Simulation summary

According to r2SCAN, L12-ordered PtFe₃ has a mean atomic volume of 13.1 Å³/atom. In experiments on it, the volume is 12.97 Å³/atom (diffraction).
According to r²SCAN+rVV10, rhombohedral OsRuK₂O₆ (space group No. 146) has a largest atom-resolved magnetic moment of 1.26 μB and a magnetization of 0.00 T.
According to HSE06, rhombohedral LAO (space group No. 167) has a calculated electronic band gap of 5.31 eV. As measured, it has a band gap of 5.6 eV (single crystal, optical measurement).
According to r2SCAN, LaTiS3 (space group Pnma) has a total magnetic moment per atom of 0.00 μB per atom.
According to r²SCAN+rVV10, the (103) surface plane of tetragonal BeCdTe₂ (space group No. 122) has a surface formation energy of 0.59 J m-2.
At the r²SCAN+D3 level, LiBe3NOF8 (space group R3) shows a bulk modulus of 12 GPa.
At the r2SCAN level, the (001) surface of ZrNb3O (space group P4/nmm) shows an electron work function of 1.98 eV.
At the r2SCAN level, trigonal TiZr₆Sc₂C₉ (space group No. 162) shows a bulk modulus of 213 GPa.
At the r²SCAN+rVV10 with the gap of HSE06, with independent particles level, tetragonal BiAl₂Sb (space group No. 122) shows an extinction coefficient κ of the film at a wavelength of 365 nm of 1.73 and an optical constant n of the film at a wavelength of 365 nm of 4.40.
According to r2SCAN, rhombohedral Zn₃Ca₂Ba₂As₃F₅ (space group No. 166) has a total magnetic moment per atom of 0.00 μB per atom.
At the r²SCAN+rVV10 level, Rb2In2TeS3 (space group C2/c) shows a ΔEf of -1.09 eV atom⁻¹.
According to r²SCANh, Ge3Te2Se (space group P3m1) has a calculated Eg (direct) of 1.22 eV, a density ρ of 5.71 g/cm³ and a formation energy with respect to competing phases of 72 meV/atom.